Calculated properties

DFT-PBEsol gives the (001) surface of cubic sodium hexafluorophosphate (space group Fm-3m, no. 225) (3.9 Å thick film) an electron affinity (EA) of 1.95 eV.
HSE06@PBE predicts that a neutral Sn-on-Pb antisite in PbSnO3 (space group R3c) (30-atom cell) has a calculated widest band gap in the vicinity of the Fermi level of 1.936 eV and a calculated E_LUMO − E_HOMO of 1.936 eV. Experimentally, undoped PbSnO3 (Fd-3m) has a band gap of 2.8 eV (powder, UV-vis diffuse reflectance).